DFT results

| Crystal | Symmetry | System | Method | Remark | Result | lab value |
|---|---|---|---|---|---|---|
| NiAs-type CrTe | P63/mmc | - | HSE06 | - | minimum optical phonon frequency ω$_{min}$ at the Γ point (imaginary modes negative) 47.45 cm⁻¹ | - |
| Hf$_4$CO$_3$ | P4/mmm | constrained to the Hf$_4$CN$_3$ lattice | HSE06 | - | theoretical electronic band gap 0.00 eV | - |
| Sr$_4$Cu$_2$N | I4/mmm | - | PBEsol | - | atomic volume 28.3 Å3/atom | - |
| AlZr$_2$Au$_3$ | P4/mmm | - | PBEsol | - | B$_0$ 148 GPa | - |
| SrIr2Ge2 | I4/mmm | - | HSE06 | - | atomic volume 18.9 Å3/atom | - |
| wurtzite magnesium telluride | P6$_3$mc | - | r2SCAN | - | cell length a 4.573 Å; lattice constant c 7.451 Å; density 3.739 g/cm3; mean NN distance 2.797 Å; average distance from Mg to its 4 nearest neighbors 2.798 Å | a = 4.529 Å (wurtzite), density = 3.85 g/cm³ (wurtzite) |
| In$_5$AlN$_3$P$_3$ | P3m1 | [0001], [1$\bar{1}$00] shear strain component = +5.4% | HSE12s | - | average DOS within approximately ±0.4 eV of the Fermi level 0.038 states/eV per atom; ΔE vs. the undeformed cell 6.252 meV atom⁻¹; shear stress τ 1.932 GPa | - |
| ZrTi$_2$TaN$_4$ | R3m | - | rSCAN | doubtful: it includes the strain energy of another functional's geometry | formation energy from the elements -1.73 eV/atom | - |
| BS (boron monosulfide) | P$\bar{3}$m1 | constrained to the BSe lattice | HSE06+D3 | - | mean NN distance 1.861 Å; mean bond length between the S site and its 3 nearest neighbours 2.027 Å | - |
| Mg3MoP4 | Pmn21 | - | r2SCAN | without LO-TO splitting | highest optical phonon frequency at Γ 427 cm⁻¹ | - |
| Mn4HgSTe4 | R3m | - | PBEsol | not the ground state | atomic volume 28.9 Å3/atom | - |
| InAl$_2$B$_2$N$_5$ | Imm2 | - | HSE06 | - | atomic volume 9.1 Å3/atom | - |
| Pt3Cd | Pm-3m | -1.6% biaxial strain in the (001) plane | r2SCAN | - | density 18.23 g/cm3; mean NN distance 2.786 Å; d$_{min}$(Pt–first shell) 2.786 Å; d$_{max}$ from Pt to its first coordination shell 2.841 Å; (001) out-of-plane strain 2.257 % | - |
| RbSrCaO$_6$I | R3 | at 2.5 GPa | r2SCAN | - | cell length a 6.158 Å; lattice constant c 14.22 Å; density 4.653 g/cm3; mean NN distance 2.059 Å; d$_{min}$(I–first shell) 1.874 Å; d$_{max}$ from I to its first coordination shell 1.884 Å | - |
| Ge (germanium) | - | - | LDA | - | atomic volume 21.9 Å3/atom | volume = 22.63 Å³/atom (298 K, diffraction) |
| TiPt2Se6 | P-3m1 | at 8 GPa | optB86b-vdW | - | average DOS within approximately ±0.2 eV of the Fermi level 0.294 states/eV per atom | - |
| matlockite-type BaFBr | P4/nmm | - | r2SCAN | without LO-TO splitting | highest optical phonon frequency at Γ 265 cm⁻¹ | - |
| BaLi$_2$HfSe$_3$S | Cm | - | AM05 | - | electron effective mass 0.78 m_e | - |
| Hf3TiZr4N2 | Fmmm | - | HSE12 | - | theoretical electronic band gap 0.00 eV | - |
| Nb$_4$B$_2$SnTe | P$\bar{6}$m2 | +2.4% strain along the [11$\bar{2}$0] axis, no transverse cell relaxation | HSE06 | - | average DOS within approximately ±0.2 eV of the Fermi level 0.342 states/eV per atom; ΔE vs. the undeformed cell 7.608 meV atom⁻¹; uniaxial tensile stress (negative in compression) 5.875 GPa | - |
| RbPCl6 | C2/m | - | HSE06 | - | electron effective mass 0.97 m_e | - |
| half-Heusler TiPtGe | F-43m | +1% uniaxial strain along [001] | LDA | - | theoretical E$_g$ (direct) 1.739 eV | - |
| Y$_2$SbTe | R$\bar{3}$m | - | r²SCAN-L | - | formation energy from the elements -1.43 eV/atom | - |
| Ba$_2$Al$_4$Si$_3$As | P$\bar{4}$m2 | - | PET-MAD-S 1.6 (machine-learned potential) | without LO-TO splitting | highest optical phonon frequency at Γ 326 cm⁻¹ | - |
| Si$_3$CSn$_2$ | Imm2 | +1.5% biaxial strain parallel to (100) | PBEsol | - | atomic volume 20.6 Å3/atom | - |
| ScCu$_2$GaO$_4$ | P$\bar{3}$m1 | - | r²SCAN+D3(BJ)-ATM | - | formation energy from the elements -2.04 eV/atom | - |
| CsO (caesium peroxide) | Cmce | +0.75% [010] uniaxial strain | GLLB-SC | - | theoretical electronic band gap 5.07 eV | - |
| GaAl$_3$BAs$_5$ | R3m | -1.5% biaxial strain parallel to (0001) | LDA | - | theoretical E$_g$ (direct) 0.323 eV | - |
| InAl$_3$P$_3$As | Amm2 | - | DD-r²SCANH | - | theoretical electronic band gap 2.32 eV | - |
| Cd6HfO8 | Fm-3m | - | r2SCAN | doubtful | static dielectric constant κ 15.5 | - |
| Hf$_3$VSi$_2$ | Cmmm | - | r2SCAN | doubtful: the average over energy may be far from the value at the Fermi level itself, and can even change the other way | average DOS within approximately ±0.4 eV of the Fermi level 0.634 states/eV per atom | - |
| MgCd2ZnS2O2 | Pm | - | PBE0-1/3 | - | theoretical electronic band gap 3.63 eV | - |